Simulation summary

Formula	Space group	System	Functional	Remark	Result	measured
Zn2Sn2NAs3	No. 5	-	HSEsol	-	computed widest gap in the density of states around E_F 0.358 eV; computed HOMO-LUMO gap 0.358 eV	-
Mg2AgAlTe4	No. 121	aluminum-site cadmium, 1 in 5	HSE06	-	computed widest gap in the density of states around E_F 2.483 eV; computed HOMO-LUMO gap 0.000 eV	-
Li2BaSiSSe3	No. 8	sulfur-site tellurium, 1 in 8	r2SCANh	doubtful: the cell isn't fully relaxed	computed widest gap in the density of states around E_F 2.988 eV; computed HOMO-LUMO gap 2.988 eV	-
CdCN2	R-3m	Ge substituting for Cd, 1 in 16	HSE06	-	computed widest gap in the density of states around E_F 3.270 eV; computed HOMO-LUMO gap 3.270 eV	-
Cd5HgTe6	No. 146	neutral tellurium vacancy (site 3 of 4), 24-atom cell	PBEsol	-	computed widest gap in the density of states around E_F 0.550 eV; computed HOMO-LUMO gap 0.550 eV	-
Ga3B2As5	No. 44	-	HSE06	-	computed widest gap in the density of states around E_F 1.252 eV; computed HOMO-LUMO gap 1.252 eV	-
Pb3O4	Pbam	-	SOGGA	-	computed widest gap in the density of states around E_F 0.991 eV; computed HOMO-LUMO gap 0.991 eV	Pb3O4 (P42/mbc): band gap = 2.1 eV (powder, optical)
LiScTl2F6	No. 225	-	HISS	-	computed widest gap in the density of states around E_F 5.902 eV; computed HOMO-LUMO gap 5.902 eV	-
rhombohedral LaAlO3	R-3c	P substituting for Al, 7.14% P	PBEsol	-	computed widest gap in the density of states around E_F 3.626 eV; computed HOMO-LUMO gap 0.000 eV	undoped LaAlO3 (rhombohedral perovskite, R-3c): band gap = 5.5 eV (single crystal, 300 K, VUV optical absorption)
In2CrMnO6	P1	neutral O vacancy (site 2 of 6), 30-atom cell	HSE06	-	computed widest gap in the density of states around E_F 0.896 eV; computed HOMO-LUMO gap 0.896 eV; total spin magnetic moment of the cell 21 μB; highest spin magnetic moment among all atomic sites 4.140 μB	-
KLaGeS4	No. 4	neutral sulfur interstitial, 28-atom cell	PBEsol0	-	computed widest gap in the density of states around E_F 4.061 eV; computed HOMO-LUMO gap 4.061 eV	undoped KLaGeS4 (P21): band gap = 3.34 eV
Hf4S3Se4Te	No. 6	-	HSE06+D3(BJ)	-	computed widest gap in the density of states around E_F 0.477 eV; computed HOMO-LUMO gap 0.477 eV	-
K2LiAs	No. 63	neutral potassium vacancy, 32-atom cell	HSE06	-	computed widest gap in the density of states around E_F 0.951 eV; computed HOMO-LUMO gap 0.169 eV; highest spin magnetic moment among all atomic sites 0.340 μB	-
rhombohedral yttrium oxide chloride	-	oxygen-site sulfur, 1 in 8	DD-RSH-CAM	-	computed widest gap in the density of states around E_F 6.271 eV; computed HOMO-LUMO gap 6.271 eV	-
monoclinic indium orthovanadate	No. 12	-	r2SCAN+D3(BJ)	-	computed widest gap in the density of states around E_F 3.360 eV; computed HOMO-LUMO gap 3.360 eV	-
ferroelectric LiTaO3	R3c	-	rVV10	-	computed widest gap in the density of states around E_F 3.918 eV; computed HOMO-LUMO gap 3.918 eV	optical gap = 4.7 eV (near-stoichiometric ferroelectric LiTaO3, UV-visible-NIR absorption)
CsLi2Sb	No. 59	-	DD-RSH-CAM	-	computed widest gap in the density of states around E_F 1.798 eV; computed HOMO-LUMO gap 1.798 eV	-
pyrochlore lanthanum zirconium oxide	-	lanthanum-site gadolinium, 1 in 8	DD-r2SCANH	-	computed widest gap in the density of states around E_F 6.244 eV; computed HOMO-LUMO gap 6.244 eV; total spin magnetic moment of the cell 7 μB; highest spin magnetic moment among all atomic sites 6.943 μB	-
palmierite-type Ba3Nb2O8	-	niobium-site iridium, 1 in 4	r2SCAN	doubtful	computed widest gap in the density of states around E_F 2.164 eV	-
Te2SeO7	-	Bi substituting for Te in a sheet, 1 in 8	HISS	-	computed widest gap in the density of states around E_F 3.424 eV; computed HOMO-LUMO gap 1.756 eV; total spin magnetic moment of the cell 1 μB; highest spin magnetic moment among all atomic sites 0.156 μB	-
theta-Al2O3	C2/m	H substituting for O (site 1 of 3), 8.33% H	r2SCAN+D3(BJ)	-	computed widest gap in the density of states around E_F 4.085 eV; computed HOMO-LUMO gap 1.185 eV	undoped Al2O3 (θ, C2/m): band gap = 7.4 eV
CaPbTi2O6	No. 38	-	HISS	-	computed widest gap in the density of states around E_F 4.497 eV; computed HOMO-LUMO gap 4.497 eV	-
TaVO5	No. 85	tantalum-site tungsten, 1 in 4	HSE06	doubtful: the k-mesh, or the interpolation on it, may be too coarse	computed widest gap in the density of states around E_F 2.616 eV; total spin magnetic moment of the cell 0.500 μB; highest spin magnetic moment among all atomic sites 0.121 μB	-
Ag2Ga2Se3Te	No. 5	gallium-site tin, 1 in 8	r2SCAN	-	computed widest gap in the density of states around E_F 0.402 eV; computed HOMO-LUMO gap 0.000 eV	-